First-principles data

formula & space group & case & theory & aqueous decomposition free energy ΔG_pbx at 0.3 V and pH 0 [eV/atom] & atomic fraction lost to dissolution or gas evolution at pH 0 and 0.3 V (excluding O and H) [%] & V(O-containing solid products)/V(parent) at pH 0, E = 0.3 V \\
\hline
ZrTi4N & C2/c & pH: 0 & a Pourbaix diagram (r2SCAN, with tabulated energies of ions and oxides) & 4.39 & 83 & 0.4 \\